DFT (PBE) run on BaPt2Cd2 (I4/mmm, no. 139) finished: atomic volume = 24.5 Å^3/atom
DFT (PBE) run on Sc3In (Pm-3m) finished: atomic volume = 23.3 Å^3/atom; vs lab value: Sc3In (P63/mmc): volume 23.13 Å³/atom (diffraction)
DFT (PBE) run on VNi (P4/mmm, no. 123) finished: atomic volume = 11.9 Å^3/atom
DFT (r2SCAN) run on NiMnO(SO4) (C2/m, no. 12) finished: atomic volume = 12.8 Å^3/atom
DFT (r2SCAN) run on Li4Fe6O11 (C2, no. 5) finished: atomic volume = 11.6 Å^3/atom
DFT (r2SCAN) run on B33 ZrPt, NM calculation finished: atomic volume = 19.1 Å^3/atom; vs lab value: ZrPt (Pm-3m): volume 18.13 Å³/atom (diffraction)
r2SCAN+rVV10 run on OsO3F2 (Ima2, no. 46) finished: atomic volume = 15.0 Å^3/atom
r2SCAN+U run on FeB2O4 (C2, no. 5) finished: atomic volume = 8.6 Å^3/atom
DFT (r2SCAN) run on LiEuZn3O5 (R3m, no. 160) finished: atomic volume = 12.5 Å^3/atom
r2SCAN+rVV10 run on K2CdPb (Cmcm, no. 63) finished: atomic volume = 37.6 Å^3/atom; vs lab value: K2CdPb (Ama2): volume 38.04 Å³/atom (diffraction)
DFT (PBE) run on Hf3N4 (Cmmm, no. 65) finished: atomic volume = 13.2 Å^3/atom; vs lab value: Hf3N4 (I-43d): volume 10.75 Å³/atom (diffraction)
DFT (r2SCAN) run on YCoSi2 (Cmcm, no. 63) finished: atomic volume = 15.9 Å^3/atom
DFT (PBE) run on CaBeF4 (Cmcm, no. 63) finished: atomic volume = 12.5 Å^3/atom
r2SCAN+rVV10 run on CaY2Te4 (C2/m, no. 12) finished: atomic volume = 34.4 Å^3/atom
DFT (r2SCAN) run on RbPbBr3 (Pnma) finished: atomic volume = 36.1 Å^3/atom
DFT (PBE) run on ZnCoMn2F8 (Immm, no. 71) finished: atomic volume = 12.8 Å^3/atom